Calculated properties

| Formula | Space group | System | experiment | Functional | Remark | Result |
|---|---|---|---|---|---|---|
| CsRhAuAs | P4/nmm | - | - | r²SCAN | - | formation energy -0.54 eV/atom |
| Mn2B | P-62m | - | - | r²SCAN | - | magnetic moment 0.61 μB/atom |
| AlLiP$_{2}$S$_{6}$ | C2/c, No. 15 | - | - | r2SCAN+rVV10 | - | density 2.34 g/cm³; energy above competing phases -19 meV/atom; cohesive energy 3.86 eV/atom |
| chromium nickel boride CrNi$_{3}$B$_{4}$ | Cmc2$_{1}$, No. 36 | - | - | r²SCAN | - | formation energy -0.25 eV/atom |
| cesium chromium bromide CsCr$_{2}$Br$_{7}$ | Fdd2, No. 43 | - | - | GGA-PBE | - | volume 31.8 Å³/atom |
| Y$_{2}$CI$_{2}$ | R$\bar{3}$m, No. 166 | - | - | r2SCAN+rVV10 | - | magnetic moment 0.00 μB/atom |
| CsH$_{4}$BO$_{4}$ | I$\bar{4}$, No. 82 | - | - | GGA-PBE | - | volume 12.8 Å³/atom |
| KCuMnF6 | P-421m | - | - | GGA-PBE | - | magnetic moment 0.00 μB/atom |
| copper aluminum fluoride CuAlF$_{5}$ | P2/m, No. 10 | - | - | the learned potential PET-MAD, at its own relaxed structure and not DFT's | - | volume in a learned potential, at its own relaxed structure 11.61 Å³ per atom; formation energy in a learned potential, at its own relaxed structures -2.912 eV per atom; energy above rivals in a learned potential, at its own relaxed structures 29 meV per atom |
| SeOBr$_{2}$ | P2$_{1}$, No. 4 | - | - | HSE06 | - | theoretical band gap 2.86 eV |
| intermetallic MnCo$_{2}$Pt | P4/mmm, No. 123 | - | - | r²SCAN | - | largest atomic moment 3.78 μB; magnetisation 1.80 T; size of the spin polarisation at Fermi level 45 %; lead of parallel spins over the best other order 59.7 meV per magnetic atom |
| SrMnIrO6 | P312 | transition: Néel | - | PBE force theorem, mean field | - | mean-field Néel temperature by the force theorem 603 K |
| CaPt(CN)2 | C2/m | gap: HSE06, wavelength: 589, thickness: 500 | - | r2SCAN with independent particles and HSE06's gap | - | electronic permittivity by independent particles 5.98 |
| palladium zirconium oxide Pd$_{2}$ZrO$_{6}$ | P$\bar{3}$1m, No. 162 | - | - | r2SCAN+rVV10 | - | density 6.58 g/cm³; cohesive energy 5.10 eV/atom |
| Zr2Br3Cl3 | P-62m | - | - | r2SCAN+rVV10 | - | volume 28.9 Å³/atom |
| Na$_{2}$K$_{3}$Se$_{4}$I | R3m, No. 160 | - | - | r2SCAN+rVV10 | - | density 3.11 g/cm³; energy above competing phases 28 meV/atom; cohesive energy 2.89 eV/atom |
| cubic HfSrO$_{3}$ | Pm$\bar{3}$m, No. 221 | - | HfSrO3 (perovskite): density 7.74 g/cm³ (from unit-cell volume) | r²SCAN | - | density 7.53 g/cm³; energy above competing phases 29 meV/atom |
| Sr7Ti2O11 | I4/mmm | - | - | r²SCAN | - | formation energy -3.22 eV/atom |
| terbium sulfide TbS$_{2}$ | P4/nmm, No. 129 | - | - | r2SCAN+rVV10 | 4f moments left out | magnetic moment 0.00 μB/atom |
| NaSbBr$_{6}$ | R$\bar{3}$, No. 148 | - | - | r²SCAN | - | formation energy -0.78 eV/atom |
| CrVO4 | Cc | start: HSE06 | - | spin-polarised G0W0 from HSE06 | - | margin from the conduction edge up to the lowest empty d level by G0W0 from HSE06 0.00 eV |
| thallium thulium selenide TlTmSe$_{2}$ | R$\bar{3}$m, No. 166 | - | - | r2SCAN+rVV10 | 4f levels left out | theoretical band gap 1.34 eV |
| Ac2MgSb4 | P-4m2 | - | - | r2SCAN+rVV10 | - | bulk modulus 53 GPa; shear modulus 26 GPa; Young's modulus 66 GPa |
| MnCa$_{2}$SbO$_{6}$ | P$\bar{1}$, No. 2 | double counting: following, kelvin: 600 | - | PBEsol+DMFT at 600 K, paramagnetic | - | gap of the paramagnet by DMFT 1.7 eV; paramagnet's largest lasting local moment along one axis by DMFT 3.9 μB; largest instantaneous local moment along one axis by DMFT 3.98 μB |
| CuNi2O4 | P-1 | - | - | r²SCAN | - | magnetic moment 0.00 μB/atom |
| sodium copper iron fluoride NaCuFeF$_{6}$ | C2, No. 5 | - | - | r²SCAN | - | density 3.69 g/cm³; energy above competing phases 26 meV/atom |
| wurtz-kesterite FeAg$_{2}$SiS$_{4}$ | - | - | - | r2SCAN+rVV10 | - | largest atomic moment 3.24 μB; magnetisation 0.00 T; lead of parallel spins over the best other order -6 meV per magnetic atom |
| hcp Hf | - | - | bulk modulus 110 GPa (hexagonal) | GGA-PBE | - | bulk modulus 107 GPa |
| TlIO$_{3}$ | R3m, No. 160 | - | - | r²SCAN | - | volume 18.6 Å³/atom |
| V7B6S6 | P-31m | - | - | GGA-PBE | - | density 4.53 g/cm³; energy above competing phases 26 meV/atom; cohesive energy 5.78 eV/atom; states at Fermi level 0.38 per eV per atom |
| Ba2BiTaN2 | P21/m | no spin | - | r2SCAN+rVV10 | - | density 7.27 g/cm³; cohesive energy 5.31 eV/atom |
| barium copper selenide BaCu$_{2}$Se$_{2}$ | I4/mmm, No. 139 | - | volume 21.52 Å³/atom (diffraction) | r2SCAN+rVV10 | - | volume 21.1 Å³/atom |